Computed values

When Sr₈LaY₇Te₄S₁₂ (space group No. 160) is calculated with PBEsol, the formation energy per atom is -2.0 eV per atom.
We ran r2SCAN, Reuss's bound at 300 K on AlNbO₃ (space group No. 187) and found that its r2SCAN-calculated K_Reuss at 300 K is 240.4 GPa.
When RbCu₂I₃ (space group No. 63) is calculated with HSE06, the calculated minimum direct band gap is 3.60 eV.
We ran r²SCAN on the BeSiS₃ (100) surface (space group No. 20) and found that its surface formation energy is 0.3 J m⁻².
We ran PBEsol on Pd2Si (space group P-62m) and found that its minimum plasma energy ħω_p over all directions is 3.99 eV, its free-carrier plasma frequency along the direction where it is highest is 4.83 eV, its a-axis plasma energy ħω_p is 3.99 eV, its plasma frequency along the b axis is 3.99 eV, its plasma frequency along the c axis is 4.83 eV and its rms electron velocity at the Fermi level is 7.04 10⁵ m/s.
We ran r2SCAN+rVV10 on BaTaO₃ (space group No. 221) and found that its compression modulus is 201 GPa.
We ran HSE06 on CsAcSiO₄ (space group No. 19) and found that its calculated Eg is 6.4 eV.
We ran r2SCAN+rVV10 on Ba2TiNbO6 (space group Fm-3m) and found that its compression modulus is 185 GPa.
When Mg₂ZnS₃ (space group No. 9) is calculated with Boltzmann equation in r2SCAN, the lattice thermal conductivity anisotropy ratio κ_max/κ_min at 300 K (BTE, r2SCAN) is 1.20, the lowest directional κL at 300 K (r2SCAN, phonon BTE) is 11.67 W m-1 K-1, the average relative linewidth ⟨Γ/ω⟩ at 300 K from the r2SCAN phonon Boltzmann equation is 0.87 % and the mean phonon thermal conductivity at 300 K calculated with the r2SCAN functional is 12.9 W m-1 K-1.
We ran phonons alone in r2SCAN, at 300 K on ZrGeAs (space group No. 129) (spin-orbit: if heavy) and found that its intrinsic (phonon-limited) resistivity ρe-ph at T = 300 K (r²SCAN plus SOC correction, if any) is 20.57 μΩ·cm and its electron λ_mfp (300 K, r2SCAN, any SOC correction applied) is 8.5 nm.
We ran Boltzmann equation in PET-MAD, on a structure that the potential relaxed and DFT didn't on Sn3TeSe2 (space group Pnma) (temperature: 300) and found that its Tr(κL)/3 at 300 K (BTE, ML interatomic potential) is 1.27 W m-1 K-1, its largest principal value of the lattice thermal conductivity tensor at 300 K (machine learning interatomic potential, phonon BTE) is 2.59 W m-1 K-1, its direction-averaged LTC in the isotopically pure limit at 300 K (MLP-based phonon BTE) is 1.29 W m-1 K-1, its average phonon linewidth-to-frequency ratio at 300 K from the Boltzmann transport equation with a machine-learned interatomic potential is 1.90 %, its ratio of coherences' conductivity κC to total lattice thermal conductivity at 300 K (Boltzmann equation, machine-learned force field) is 11.65 % and its proportion of heat-carrying phonon scattering due to 4-phonon interactions at 300 K (Peierls-Boltzmann equation, machine-learning force field) is 12.5 %.
When FeVO₄ (space group No. 109) is calculated with r2SCAN+U, the maximum magnetic moment on an individual atom is 3.93 μB, the saturation magnetization is 0.00 T and the magnetic energy difference ΔE = E_other − EFM (lowest-energy other order) is -71.2 meV per magnetic atom. Experimentally, FeVO4 (P-1) has an ordered moment of 4.51 μB (for Fe, the largest of three sites, along the ellipse's major axis, at 2 K, by neutron diffraction).
When Y₃MgN (space group No. 221) is calculated with r²SCAN, the formation energy per atom is -0.8 eV per atom.
We ran HSE06 on HfNb₂O₇ (space group No. 15) and found that its magnetic moment is 0.0 μB per atom.
When W₆OsPt (space group No. 200) is calculated with r²SCAN, the calculated Eg is 0.0 eV.
We ran r²SCAN on BaSr₃In₈Ge₁₅ (space group No. 146) and found that its compression modulus is 46 GPa.